r2SCAN predicts that Cl substituting for S (next to 3 Nb) in NbWS4 (P-6m2) (25% Cl) (remark: doubtful: the average over energy may be far from the value at the Fermi level itself, and can even change the other way) has a DOS near EF (about ±0.4 eV) of 0.017 states/eV per atom.

PBE predicts that the neutral silicon vacancy (V(Si)) in FeB-type HfSi (Pnma) (32 atoms/cell) has an average displacement of first-nearest-neighbor atoms away from the defect site of -0.027 angstrom and a maximum displacement of a host atom from its unrelaxed position of 0.111 angstrom.

r²SCAN+D3(BJ) predicts that the neutral phosphorus vacancy (V(P)) in zinc blende GaP (F4̄3m) (Ga-rich limit, 32-atom supercell) (remark: doubtful: it includes the strain energy of another functional's geometry) has a ΔEf of 3.11 eV.

HSE06 gives a two-dimensional (2D) nanosheet of SrSbSe₃ an ionization potential of 6.49 eV.

HSE03 predicts that Sb substituting for Se in Janus SnSSe (P3m1) (under +0.75% of biaxial strain in the (0001) plane, 1 in 9) (remark: doubtful: the step to a band edge, which was taken from another method's bands, may not hold here) has a calculated occupied-unoccupied gap of 0.000 eV.

PBEsol predicts that N substituting for O in ZrO2 (P42/nmc) (1 in 16) has an a-axis length of 3.612 angstrom, a unit-cell parameter c of 5.140 angstrom, a doped-site bond distance d_avg, averaged over the 2 nearest neighbours of 2.088 angstrom and a relative change in mean atomic volume of 0.672 %.

rigid-ion Morse (force field) gives Al₄SiO₈ (C2/m) an atomic volume of 9.2 Å³ per atom.

Experiment gives GeBi2Te4 (R-3m) a band gap of 0.2 eV. r²SCAN+rVV10 predicts that GeBi₂Te₄ (R3̄m) has a calculated direct band gap of 0.874 eV.

MACE-MPA-0+D3(BJ) (machine-learned potential) predicts that TiSi3O8 (Immm) has an atomic volume of 8.5 Å³ per atom.

r2SCAN predicts that WCoIr (Imma) (remark: doubtful) has an atomic volume of 13.7 Å³ per atom.

PBE+D3 gives a sheet of Tl2O (R-3m) (2 layers) a calculated direct band gap of 1.029 eV.

PET-OMat-S+D3(BJ) (machine-learned potential) predicts that a two-dimensional (2D) nanosheet of Ga₂TeSe (R3m) (1-layer) has a cleavage energy of 0.30 J/m2.

MS2 predicts that Si₂GeC (Ama2) has a DOS near EF (about ±0.4 eV) of 0.127 states/eV per atom.

PBE predicts that HfZrGe₂O₈ (I4̄) has a formation energy per atom of -2.53 eV per atom.

LDA gives Mg₃ZnS₃Te (Amm2) an atomic volume of 23.8 Å³ per atom.

PBE predicts that Cd₄HgS₅ (I4̄m2) has an atomic volume of 26.3 Å³ per atom.

Measurements on Ti (P63/mmc) find a mean surface energy of 1.7 J/m². r2SCAN gives the (0001) surface of α-Ti (P63/mmc) (20.9 Å film) a surface formation energy of 2.19 J/m2.

PBE predicts that Cu substituting for Pt in PtZn2 (Fm-3m) (1 in 8) (remark: doubtful) has an energy of substitution of 1.46 eV.

HSE06@PBE gives a (110)-oriented slab of ZnSnSb₂ (ca. 9 Å thick, outermost antimony exchanged for phosphorus) a calculated direct band gap of 0.939 eV.

rVV10 gives the (010) facet of ZrTiSi₂ (P2₁/m) (thickness t = 7.4 Å) a DOS near EF (about ±0.2 eV) of 0.624 states/eV per atom.

RPBE+D3 gives the (112̄0) facet of InGaNAs (P3m1) (thickness t = 3.7 Å) an electron affinity (EA) of 3.39 eV.

PBE gives ruthenium substituting for cobalt (Ru(Co)) in FeSi-type CoGe (1/16 substitution) an energy of substitution of 0.02 eV.

PET-OMat-S (machine-learned potential) gives Rb₄PCl (Pmn2₁) (remark: without LO-TO splitting) an ω_max(Γ) of 157 1/cm.

LDA predicts that the (010) facet of Hg₂Zn₃SeTe₄ (Imm2) (thickness t = 8.7 Å) has an electron affinity (EA) of 4.27 eV.

Experimentally, KCl (Fm-3m) has an ionisation energy of 8.72 eV (photoelectric threshold). r2SCAN predicts that the (001) surface of rock-salt KCl (Fm-3m) (9.4 Å film) has an ionization potential of 6.53 eV.

Measurements on bulk AlAs (F-43m) find a smallest direct gap of 3.0 eV (approximate). HSE06+D3(BJ) gives the (110) facet of zinc blende AlAs (F4̄3m) (thickness t = 6.1 Å) a calculated direct band gap of 1.190 eV.

PBE gives the (110) facet of HfW (Pm3̄m) (thickness t = 14.0 Å) a DOS near EF (about ±0.2 eV) of 1.424 states/eV per atom.

r2SCAN predicts that HfSnO4 (P-421m) has a calculated max. energy gap near EF of 3.353 eV and a calculated occupied-unoccupied gap of 3.353 eV.

PBEsol gives Fe4MnPdPt2Ni8 (Fmm2) a calculated electronic band gap of 0.00 eV.

PBEsol predicts that hafnium substituting for zirconium (Hf(Zr)) in CdZrP₂ (P3m1) (1/9 substitution) has an a-axis length of 4.345 angstrom, a unit-cell parameter c of 5.469 angstrom, a doped-site bond distance d_avg, averaged over the 5 nearest neighbours of 2.614 angstrom and a relative change in mean atomic volume of -0.124 %.

PET-OMat-S+D3(BJ) (machine-learned potential) gives a two-dimensional (2D) nanosheet of SnPtS₂Se₂ (P2/m) (1-layer) a cleavage energy of 0.43 J/m2.

HSE06@PBE gives a neutral tin self-interstitial (Snᵢ) in Mg₂SnSiN₄ (I4̄) (32 atoms/cell) a calculated occupied-unoccupied gap of 0.764 eV.